Calculations on PbSrHf2O6 [P4/mmm] with SevenNet-0 (machine-learned potential) yield a lowest zone-center optical phonon frequency (negative if imaginary) of -96.47 1/cm.

Calculations on HfWGa6 [C2/m] with PBE yield a calculated density of 9.886 g cm⁻³, an average nearest-neighbor distance ⟨d_NN⟩ of 2.709 Å, an a of 9.609 Å, a cell length b of 3.864 Å, a unit-cell edge length c of 7.695 Å and a conventional-cell β of 113.4 degrees.

With PBEsol, we obtain for TiAl3N4 [Pm] a density of states within about 0.2 eV of the Fermi energy of 0.334 states/eV per atom, a DOS spin polarization near E_F of 78.35 % and a maximum site-projected spin moment of 0.691 μ_B.

With TASK, we obtain for Ge2Si3 [C2/m] ((001) biaxial strain, ε = +2%) a calculated electronic band gap of 0.74 eV.

Calculations on Ca2ZnP2 [I4/mmm] with PET-OMAD-S (machine-learned potential) yield a formation enthalpy of -0.85 eV per atom.

With LDA, we obtain for SnGe3Si2N8 [Pm] a directionally averaged hole effective mass (harmonic mean) of 1.421 m_e.

Calculations on Bi4NO4Cl [C2/m] with TPSS yield a calculated electronic band gap of 0.67 eV.

With GFN1-xTB (tight binding), we obtain for Ge3C [P3m1] an atomic volume of 18.6 Å^3/atom.

Measurements on Li (phase not stated) find a band gap of 0 eV (a metal, no gap). With PBEsol+SOC, we obtain for Li [Fm-3m] a calculated electronic band gap of 0.00 eV.

Calculations on Li4CuAsF3 [P6/mmm] (under 3 GPa) with revPBE yield a density of states within about 0.2 eV of the Fermi energy of 0.441 states/eV per atom.

With PET-MAD-S 1.6 (machine-learned potential), we obtain for CdZn4Se5 [I-4m2] (+0.75% [110]/[001] shear strain) an elastic strain energy of 0.151 meV per atom and a stress in shear of 0.254 GPa.

With HSE06, we obtain for SnSiC2 [P-6m2] (on the lattice of GeSiC2) a calculated smallest valence-to-conduction band gap at the same k-point of 1.864 eV.

Calculations on Sn3N4 [P31c] with PBEsol yield an atomic volume of 16.9 Å^3/atom.

Calculations on an atomically thin sheet of InTe with rSCAN yield a calculated electronic band gap of 1.80 eV.

With r2SCAN, we obtain for InAl5N5As [P3m1] a formation enthalpy of -1.00 eV per atom.

With GW (G0W0@PBE), we obtain for Li2PbHfSe4 [Pmm2] a calculated electronic band gap of 1.07 eV.

With rSCAN, we obtain for Sn2SSeTe2 [C2/m] a density of states within about 0.4 eV of the Fermi energy of 0.259 states/eV per atom.

Experiment gives LaSi (Pnma) at ambient pressure a melting point of 1893 K (polycrystal, differential thermal analysis). Calculations on FeB-type LaSi [Pnma] (at 4 GPa) with PBEsol yield a density of states within about 0.2 eV of the Fermi energy of 0.869 states/eV per atom and a melting point of 1843 K.

Calculations on orthorhombic TlI with LDA yield an E − E(CsCl-type) of -21.60 meV per atom.

Calculations on an atomically thin sheet of GeBi2S2Te2 (uniaxial strain ε_yy = +1.6%, y in-plane and ⊥ shortest lattice vector) with WC yield a calculated electronic band gap of 0.72 eV.

With PBEsol, we obtain for YSc2Al2N5 [I4mm] a calculated density of 4.567 g cm⁻³, an average nearest-neighbor distance ⟨d_NN⟩ of 2.082 Å, an a of 3.135 Å, a unit-cell edge length c of 22.41 Å and an average nearest-neighbor distance at the 6-coordinate Al site of 2.218 Å.

With PET-OMAD-S (machine-learned potential), we obtain for h-WO3 [P6/mmm] a Voigt–Reuss–Hill shear modulus of 111.2 GPa, a Hill Young's modulus E_H of 275.7 GPa, a C11 of 370.6 GPa, a C12 of 86.04 GPa, a C13 of 30.88 GPa and a C33 of 567.8 GPa.

With PBEsol, we obtain for Ba3Ru2O7 [I4/mmm] (+2% uniaxial strain along [001]) a unit-cell edge length c of 21.75 Å and an average nearest-neighbor distance ⟨d_NN⟩ of 2.184 Å.

With LDA, we obtain for Zn6S2Se3Te [P3m1] a calculated density of 5.307 g cm⁻³, an average nearest-neighbor distance ⟨d_NN⟩ of 2.369 Å, an a of 3.917 Å, a unit-cell edge length c of 19.33 Å and an average nearest-neighbor distance at the 4-coordinate Zn site of 2.407 Å.